tetrairon mononitride [Pm-3m] by SevenNet-l3i5 (machine-learned potential) => volume 10.1 Å³ per atom [lab value: Fe4N (P-43m): volume = 10.89 Å³/atom (diffraction)]
AgCuMn2As2 [Pm], -0.75% uniaxial strain along [100] by PBE => volume 16.0 Å³ per atom